Benchmark for Er2CoSi2 (C2/m)

Volume
- calculated, PBE: 18.33 Å³/atom
- calculated, r2SCAN: 18.21 Å³/atom
- measured: 18.35 Å³/atom (diffraction)